Calculated properties

* ZnHF [Pmn21]: r2SCAN meta-GGA hole mass (harmonic mean over directions) 0.583 m_e, median energy of the optical transitions 6.833 eV
* monoclinic Pb2NaYS4 [P2/m, #10]: LAK hole mass (harmonic mean over directions) 0.469 m_e
* TaCo2Al [Fm-3m], -2% biaxial strain in the (110) plane: OFR2 density of states within about 0.2 eV of the Fermi level 0.228 states/eV per atom, mean Fermi velocity 4.312 10⁵ m/s, spin polarisation near the Fermi level 99.62 %, largest spin moment on one atom 1.034 μB, energy relative to the unstrained cell 15.54 meV/atom, mean in-plane stress, positive in tension -9.566 GPa [lab value: unstrained TaCo2Al (Fm-3m): ordered moment 0.75 μB (for Co)]
* monoclinic Al5IrCoTa [P2, #3], ordered, space group P2: r2SCAN meta-GGA calculated band gap 0.00 eV
* La2YBiTe2 [Imm2]: PET-OMat-S (machine-learned potential) (remark: without LO-TO splitting) highest zone-center phonon 147 cm-1
* rhombohedral Zn3Hg3CdTe7 [R3m, #160]: HSE06 hybrid DFT calculated smallest direct gap 0.758 eV, median energy of the optical transitions 4.388 eV
* Ti2CrN3 [I4/mmm], -2.25% biaxial strain in the (001) plane, other dimensions held: LAK density of states within about 0.2 eV of the Fermi level 0.412 states/eV per atom, spin polarisation near the Fermi level -2.38 %, largest spin moment on one atom 2.522 μB, energy relative to the unstrained cell 20.65 meV/atom, mean in-plane stress, positive in tension -17.40 GPa
* tetragonal AuPdSb4 [P4/mmm, #123]: r2SCAN meta-GGA elastic constant C33 117.3 GPa, elastic constant C44 5.92 GPa, Poisson's ratio (Hill average) 0.444, longitudinal speed of sound in a polycrystal 3.387 km/s, transverse speed of sound in a polycrystal 1.080 km/s, elastic Debye temperature 124.8 K
* monoclinic TiTa2HfO8 [P2/m, #10], at a pressure of 7.5 GPa: HSE06 hybrid DFT (remark: doubtful: the run may have ended in a false, metastable or unconverged electronic or spin state) magnetic moment 0.16 μB/atom
* hexagonal In3NiAu3Pd2 [P-62m, #189], at a pressure of 5 GPa: DFT (PBEsol) volume 16.4 Å³/atom
* orthorhombic Sn2CdMgO4 [Pmm2, #25]: r²SCAN+rVV10 (remark: doubtful: it includes the strain energy of another functional's geometry) formation energy -1.62 eV/atom
* Cs2SrTe2 [Ibam]: r2SCAN meta-GGA volume 54.6 Å³/atom